Simulation summary

* In2SbAs in P-4m2: PBEsol bulk modulus 48 GPa
* rock-salt ScN in Fm-3m: LDA bulk modulus 229 GPa; vs observed: bulk modulus 221 GPa (powder, synchrotron XRD in a diamond anvil cell to 53.9 GPa)
* zinc-blende SiGe in F-43m: PBE bulk modulus 75 GPa
* Co in Fm-3m: PBEsol bulk modulus 244 GPa; vs observed: bulk modulus 182 GPa (300 K)
* BaK2S2 in P-3m1: PBEsol bulk modulus 28 GPa
* ZrWTe8 in P422: PET-MAD-S 1.6 (machine-learned potential) bulk modulus 29 GPa
* MgSnN2 in I-42d: PET-OMAD-S+D3(BJ) (machine-learned potential) bulk modulus 132 GPa
* La2WS6 in R-3: PET-OMAD-S (machine-learned potential) bulk modulus 29 GPa
* Mg2CoAg in P4/mmm: PET-OMat-S (machine-learned potential) bulk modulus 75 GPa
* wurtzite GaAs in P63mc: PBE bulk modulus 61 GPa; vs observed: GaAs (F-43m): bulk modulus 75.4 GPa (single crystal, 298 K, from single-crystal elastic constants)
* TaAs in I41md: rev-vdW-DF2 bulk modulus 177 GPa
* InTaO3 in R32: PBE bulk modulus 109 GPa
* diamond cubic Si in Fd-3m: LDA bulk modulus 96 GPa; vs observed: bulk modulus 99 GPa (diamond)
* wurtzite AlSb in P63mc: PBE bulk modulus 49 GPa; vs observed: AlSb (F-43m): bulk modulus 56 GPa
* GaAl5N6 in R3: PBE bulk modulus 191 GPa
* TaSbO5 in Pm: PET-OMAD-S (machine-learned potential) bulk modulus 182 GPa
* γ′-Fe4C in Pm-3m: MACE-MPA-0 (machine-learned potential) bulk modulus 231 GPa
* AuMn in Pm-3m, using the VMn cell parameters: SevenNet-l3i5 (machine-learned potential) bulk modulus 622 GPa
* 3C-SiC in F-43m: PET-OMAD-S (machine-learned potential) bulk modulus 213 GPa; vs observed: bulk modulus 220 GPa (β)
* Hg2Cd2S3Se in P3m1: PET-OMat-S (machine-learned potential) bulk modulus 49 GPa
* rock-salt SrO in Fm-3m: LDA bulk modulus 104 GPa; vs observed: bulk modulus 91.2 GPa
* ScInAl4N6 in Cm: PET-MAD-S 1.6 (machine-learned potential) bulk modulus 181 GPa
* cubic BAs: PBE bulk modulus 133 GPa; vs observed: bulk modulus 148 GPa (cubic)
* Fe3NiO4 in Pmmm: PET-OMat-S (machine-learned potential) bulk modulus 144 GPa
* VFe5Sn2Ge2 in Cm: MACE-MPA-0 (machine-learned potential) bulk modulus 89 GPa
* In3GaSbAs3 in R3m: PET-OMat-S (machine-learned potential) bulk modulus 47 GPa
* rock-salt GaP in Fm-3m: GFN1-xTB (tight binding) bulk modulus 81 GPa; vs observed: GaP (zincblende, F-43m): bulk modulus 88.7 GPa
* Ga2InP2Sb in P3m1: PET-OMAD-S (machine-learned potential) bulk modulus 62 GPa
* SiGe7 in P-43m: LDA bulk modulus 76 GPa
* LaNiLi in P-62m: PET-OMat-S (machine-learned potential) bulk modulus 45 GPa
* R8 Ge in R-3: PBE bulk modulus 55 GPa; vs observed: Ge (diamond, Fd-3m): bulk modulus 75 GPa (300 K)
* Cu2ScGaO4 in P-31m: MACE-MPA-0 (machine-learned potential) bulk modulus 132 GPa